BaCoNiSb2 (I-4m2) was studied in DFT-LDA (remark: doubtful: it includes the strain energy of another functional's geometry), where its ΔEf equals -0.43 eV atom⁻¹.
Within rSCAN, CaAgGa2Si (Imm2) (keeping the CaCuGa2Si lattice) is found to have a DOS near EF (about ±0.2 eV) of 0.185 states/eV per atom.
Within PBEsol+SOC, PtCo2NiGe2 (Pmm2) is found to have a calculated energy band gap of 0.00 eV.
YAg2Al (P6_3/mmc) was studied in r2SCAN meta-GGA, where its ΔEf equals -0.35 eV atom⁻¹.
Within HSE06 hybrid DFT, YSbO4 (I4_1/a) is found to have a volume of 12.5 A^3/atom.
Within HISS, Ca2Au (Cmce) (-0.5% uniaxial strain parallel to [100]) is found to have a calculated energy band gap of 0.00 eV.
WC-type NbN (+4.5% shear, axes [11-20] and [1-100]) was studied in r2SCAN meta-GGA, where its DOS near EF (about ±0.2 eV) equals 0.077 states/eV per atom, its ρ0λ averaged over transport directions equals 82.67 10⁻¹⁶ Ω m², its elastic strain energy equals 13.48 meV/atom and its shear stress equals 9.015 GPa.
RbLiZnSe2 (I-4m2) was studied in PBEsol+D3, where its volume equals 23.2 A^3/atom.
Within DFT-LDA, HgNi (Pm-3m) (-2.25% equibiaxial strain in (001)) is found to have a DOS near EF (about ±0.2 eV) of 0.612 states/eV per atom and an average vF of 5.321 10⁵ m/s.
Within r2SCAN meta-GGA, NbMoCu2Al4 (P-4m2) is found to have a volume of 14.6 A^3/atom.
Within r2SCAN meta-GGA, Ba2LaTaO6 (R-3) (+2.4% equibiaxial strain in (10-10)) is found to have an elastic strain energy of 6.400 meV/atom and a mean biaxial stress (tension positive) of 3.642 GPa.
Within DFT (PBEsol), NbTiZnIn (P4mm) is found to have a resistivity–mean free path product in the basal plane of 10.71 10⁻¹⁶ Ω m², a ρλ product along [001] of 45.42 10⁻¹⁶ Ω m², a Poisson's ratio (Voigt–Reuss–Hill average) of 0.291, an aggregate compressional wave velocity VP of 5.264 km/s, an aggregate shear-wave velocity VS of 2.858 km/s and a Debye characteristic temperature from elastic data of 370.0 K.
Within r2SCAN+rVV10, KCoO2 (P4/nmm) (-2% equibiaxial strain in (001)) (remark: not the ground state) is found to have a largest on-site spin moment of 2.811 μB, an elastic strain energy of 7.256 meV/atom and a mean biaxial stress (tension positive) of -4.160 GPa.
Hf2MoSiC4 (P3m1) was studied in PET-OMAD-S (machine-learned potential), where its volume equals 13.6 A^3/atom.
Within r2SCAN meta-GGA, Ag3AuSe2 (R32) is found to have a ΔEf of -0.09 eV atom⁻¹. Measurements on Ag3AuSe2 (I4132) find a formation enthalpy of -77 kJ/mol (at 298 K, by galvanic cell measurements).
KBrCl2 (R-3m) was studied in vdW-DF2, where its bulk modulus B0 equals 16 GPa.
T′-La2CuO4 (+2% equibiaxial strain in (110)) was studied in HISS (remark: without LO-TO splitting), where its highest-frequency Γ mode without LO–TO splitting equals 508 cm-1. In the lab, unstrained La2CuO4 (Cmce) shows a highest zone-centre phonon of 684 cm⁻¹ (10 K, infrared reflectance with Kramers-Kronig analysis).
Within HSE06 hybrid DFT, HfSiO4 (I4_1/amd) (at a pressure of 5 GPa) is found to have a calculated minimum direct band gap of 7.270 eV.
Within r2SCAN meta-GGA, BeZn3Te4 (P-4m2) (biaxially strained by +2.4% in the (100) plane, cell otherwise fixed) is found to have a wavenumber of the lowest-lying optical phonon at the Brillouin zone centre (negative if imaginary) of 51.60 cm-1, a relative permittivity εr (electronic contribution, averaged over directions) of 7.626 and a long-wavelength refractive index n∞ averaged over polarisation directions of 2.761.
NaRhF6 (R-3) was studied in LDA+U, where its DOS near EF (about ±0.2 eV) equals 0.865 states/eV per atom, its spin polarisation of the electronic states near the Fermi level equals -99.93 % and its largest on-site spin moment equals 1.180 μB.
Within PET-OMAD-S (machine-learned potential), Zr2Ru (I4/mmm) is found to have a volume of 18.4 A^3/atom.
Ge2PtS2Te (P3m1) was studied in DFT (PBEsol), where its crystallographic density Dx equals 7.619 g/cm^3, its average nearest-neighbor distance equals 2.623 Å, its lattice constant a equals 3.864 Å, its unit-cell edge length c equals 8.969 Å and its average distance from the Pt site to its 3 nearest neighbors equals 2.558 Å.
Within r2SCAN meta-GGA, Zr2AuGa (Cmmm) is found to have a crystallographic density Dx of 9.743 g/cm^3, an average nearest-neighbor distance of 2.972 Å, a lattice constant a of 5.951 Å, a lattice parameter b of 8.086 Å, a unit-cell edge length c of 3.181 Å and an average distance from the Ga site to its 12 nearest neighbors of 3.007 Å.
tau-MnAl (P4/mmm) (+1% uniaxial strain parallel to [100]) was studied in HISS (remark: doubtful), where its elastic strain energy equals 0.916 meV/atom and its longitudinal stress in uniaxial tension (+) or compression (−) equals 1.645 GPa.
Within WC, TiZr2Zn3 (P4/mmm) is found to have a DOS near EF (about ±0.2 eV) of 0.351 states/eV per atom.
Se (C2/m) was studied in BEEF-vdW, where its volume equals 36.2 A^3/atom. Experimentally, Se (P21/c) has a volume of 29.25 Å³/atom (150 K, diffraction).
LaZnAl (P4/nmm) was studied in HSE06 hybrid DFT, where its ΔEf equals -0.42 eV atom⁻¹.
Within DFT (PBEsol), MgGaAlS3Te (P1) is found to have a volume of 24.2 A^3/atom.
Within r2SCAN meta-GGA, ordered Cs0.5Rb0.5PbBr3 (Pmn2_1) is found to have a wavenumber of the lowest-lying optical phonon at the Brillouin zone centre (negative if imaginary) of 19.18 cm-1, a relative permittivity εr (electronic contribution, averaged over directions) of 3.667 and a long-wavelength refractive index n∞ averaged over polarisation directions of 1.915.
ordered Cs2NaP0.5As0.5 (P-6m2) was studied in r2SCAN meta-GGA, where its lattice constant a equals 5.360 Å, its unit-cell edge length c equals 12.82 Å, its crystallographic density Dx equals 3.558 g/cm^3 and its average nearest-neighbor distance equals 3.385 Å.
Within r2SCAN meta-GGA, Ti3Si (I4/mmm) (keeping the Ti3Ge lattice) is found to have an average nearest-neighbor distance of 2.738 Å and an average distance from the Si site to its 12 nearest neighbors of 2.838 Å.
Within PET-OMat-S (machine-learned potential), In4Al4NAs7 (R3m) is found to have a volume of 24.7 A^3/atom.